Simulation summary

mBEEF predicts that Ag$_{4}$Zn$_{2}$Al in I4/mmm (remark: doubtful: it includes the strain energy of another functional's geometry) has a ΔE$_{f}$ of -0.05 eV atom⁻¹. PET-MAD-S 1.6+D3(BJ) (machine-learned potential) predicts that InCu$_{2}$PSe$_{4}$ in I$\bar{4}$2m has a minimum optical phonon frequency ω$_{min}$ at the Γ point (imaginary modes negative) of 48.68 cm⁻¹. r2SCAN meta-GGA predicts that ordered Hg$_{0.25}$Zn$_{0.75}$Se in P3m1 has a m$_{e}$* of 0.09 m0. r2SCAN+rVV10 predicts that ordered GeS$_{1.5}$Se$_{0.5}$ in Pm has a mean atomic volume of 20.6 A^3/atom. r2SCAN meta-GGA gives Hf2NbRu2Cu in P4mm a mean atomic volume of 16.3 A^3/atom. SCAN+rVV10 predicts that GeSi5 in P3m1 (-0.75% biaxial strain in the (0001) plane) has a mean atomic volume of 20.0 A^3/atom. CHGNet 0.3.0 (machine-learned potential) gives YAgSeS in P3m1 (+1% equibiaxial strain in (0001), other strain components zero) a ΔE vs. the undeformed cell of 1.565 meV per atom and an average of the two in-plane principal stresses (tension taken as positive) of 0.955 GPa. PET-OMAD-S (machine-learned potential) predicts that V$_{3}$GaC$_{2}$ in P6$_{3}$/mmc has a ΔE$_{f}$ of -0.59 eV atom⁻¹. r2SCAN meta-GGA predicts that Y$_{3}$AgGa$_{2}$ in P4/mmm (in the Sc$_{3}$AgGa$_{2}$ lattice) has a theoretical bandgap of 0.00 eV. r2SCAN meta-GGA predicts that Li$_{3}$CuAg$_{2}$At$_{6}$ in P31m has a theoretical bandgap of 1.39 eV. HSE06 hybrid DFT gives CsKSe in P4$_{2}$/mmc a mean atomic volume of 45.0 A^3/atom. DFT (PBEsol) gives CaF2-type platinum dialuminide (-3.6% strain along [001], no Poisson relaxation) a density of states N(E) averaged over approximately E$_{F}$ ± 0.2 eV of 0.385 states/eV per atom, an average v$_{F}$ of 9.947 10⁵ m/s, a ΔE vs. the undeformed cell of 13.56 meV per atom and a σ (uniaxial, tension positive) of -7.349 GPa. DFT (PBEsol) gives potassium bismuth disulfide in P$\bar{3}$m1 a static relative permittivity of 35.2. HSE06 hybrid DFT gives Ga$_{2}$AlN$_{2}$As in P3m1 (pressure: 4 GPa) a density of states N(E) averaged over approximately E$_{F}$ ± 0.4 eV of 0.082 states/eV per atom. r2SCAN+D3(BJ) gives MgPb$_{2}$I$_{6}$ in C2/m (uniaxial strain ε = -1.5% along [010]) (remark: without LO-TO splitting) a highest phonon wavenumber at q = 0 (without LO–TO splitting) of 208 cm⁻¹. DFT-LDA gives In$_{4}$GeO$_{8}$ in C2/m a theoretical minimum direct band gap of 1.331 eV. DFT (PBEsol) gives LiAgCl$_{2}$ in I$\bar{4}$2d a minimum optical phonon frequency ω$_{min}$ at the Γ point (imaginary modes negative) of 24.11 cm⁻¹, an ε$_{∞}$ (isotropic average) of 3.231, a polarization-averaged long-wavelength refractive index of 1.797 and a linear birefringence (e-ray index minus o-ray index) of -0.004. DFT (PBEsol) predicts that B19 MoIr has a density of states N(E) averaged over approximately E$_{F}$ ± 0.2 eV of 0.666 states/eV per atom and an average v$_{F}$ of 5.512 10⁵ m/s. PET-OMat-S (machine-learned potential) gives Cd$_{2}$SnSiP$_{4}$ in I$\bar{4}$ (+2.4% equibiaxial strain in (110), other strain components zero) a ΔE vs. the undeformed cell of 12.19 meV per atom and an average of the two in-plane principal stresses (tension taken as positive) of 3.223 GPa. HSE06 hybrid DFT gives LiCaRuGa3 in R3m (remark: without LO-TO splitting) a highest phonon wavenumber at q = 0 (without LO–TO splitting) of 360 cm⁻¹. DFT (PBEsol) predicts that baddeleyite-type titanium(IV) oxide in P2$_{1}$/c (-1.5% (001) biaxial strain) has a lattice parameter a of 4.708 Å, a cell length b of 4.788 Å, a c-axis length of 5.051 Å, a mass density of 4.720 g/cc, an average nearest-neighbor distance of 1.891 Å and a shortest O–neighbor distance in the first coordination shell of 1.846 Å. When unstrained TiO2 (akaogiite, P21/c) is measured, the density is 4.72 g/cm³. optB86b-vdW gives Mg$_{2}$Nb$_{2}$O$_{7}$ in C2/m (remark: doubtful: it includes the strain energy of another functional's geometry) a ΔE$_{f}$ of -2.92 eV atom⁻¹. HSE06 hybrid DFT gives Ba$_{2}$RuInO$_{6}$ in Fm$\bar{3}$m (remark: not the ground state) a minimum optical phonon frequency ω$_{min}$ at the Γ point (imaginary modes negative) of 71.69 cm⁻¹. modified Tersoff (force field) gives BC8 elemental silicon (+3% strain along [001], no Poisson relaxation) (remark: without LO-TO splitting) a highest phonon wavenumber at q = 0 (without LO–TO splitting) of 508 cm⁻¹. Experiment gives unstrained Si (Fd-3m) a highest zone-centre phonon of 520.9 cm⁻¹ (Raman).